Computed values

Measurements on KMgF3 (Pm-3m) at ambient pressure find a thermal conductivity of 10 W/(m K) (295 K). When perovskite KMgF3 (Pm-3m) (at 9 GPa) is calculated with PBEsol, the lowest optical phonon frequency at Γ (imaginary shown as negative) is 186.7 cm⁻¹, the κl,avg (300 K) is 10.06 W/m-K and the average κL at 300 K (isotopically pure) is 10.21 W/m-K.